Simulation summary

rhombohedral BrNTi (space group R$\bar{3}$m) | HSE06+D3(BJ) | theoretical E$_g$^dir 2.258 eV
Ca3AuN (space group Pm-3m) | r2SCAN | V/N 22.2 A^3/atom [experiment: volume = 22.42 Å³/atom (diffraction)]
orthorhombic O$_5$Sc$_2$Sn (space group Cmc2$_1$) | HSE12 | electron band mass 0.46 m₀
tetragonal BiNb$_2$Rh$_2$Sb (space group P$\bar{4}$m2) | HISS | V/N 20.1 A^3/atom
akimotoite (MgO$_3$Si) (space group R$\bar{3}$), +0.75% uniaxial strain parallel to [1$\bar{1}$00] | PBEsol (remark: without LO-TO splitting) | highest phonon wavenumber at q = 0 (without LO–TO splitting) 772 cm⁻¹ [experiment: unstrained MgO3Si (R-3): highest zone-centre phonon = 802 cm⁻¹ (powder, 293 K, Raman spectroscopy)]
rhombohedral Al$_7$As$_3$P$_2$Sb$_2$ (space group R3m) | PBEsol (remark: doubtful) | mean high-frequency relative permittivity 9.986 | orientation-averaged phonon thermal conductivity at 300 K 22.05 W m⁻¹ K⁻¹ | 300 K lattice thermal conductivity (LTC) transverse to the c axis 26.99 W m⁻¹ K⁻¹ | κ$_L$ along the c axis at 300 K 12.19 W m⁻¹ K⁻¹ | directionally averaged lattice thermal conductivity at 300 K without isotope scattering 22.24 W m⁻¹ K⁻¹ | long-wavelength refractive index n$_∞$ averaged over polarisation directions 3.160
trigonal Ca$_2$I$_6$V (space group P$\bar{3}$1m) | r2SCAN+D3(BJ) | net spin moment 0.33 Bohr magnetons per atom
InAl2B2N5 (space group Imm2) | SOGGA11 | V/N 9.1 A^3/atom